Calculated properties

1. monoclinic lead(II) selenate: DD-r2SCANH with spin-orbit coupling computed energy gap 6.04 eV; vs experiment: band gap 4.3 eV (powder, diffuse reflectance)
2. CaBiO₂I [Cmcm, orthorhombic]: G0W0 with spin-orbit coupling computed energy gap 4.23 eV
3. InSnI₃ [R3c, rhombohedral]: DFT-HSE06 computed energy gap 1.73 eV
4. HgIF [P4/nmm, tetragonal]: DFT-HSE06 computed energy gap 0.46 eV
5. AcAlCl₆ [R3, rhombohedral]: r2SCAN+rVV10 computed energy gap 5.52 eV
6. monoclinic InGaO3 [C2/m]: DFT-HSE06 computed energy gap 3.44 eV; vs experiment: band gap 3.3 eV (β-Ga2O3 type, approximate)
7. KSnAs [R3m, rhombohedral]: HSEsol computed energy gap 0.97 eV; vs experiment: KSnAs (P63mc): band gap 0.65 eV (powder, diffuse reflectance)
8. LiScO2 [I41/amd]: r2SCANh computed energy gap 5.49 eV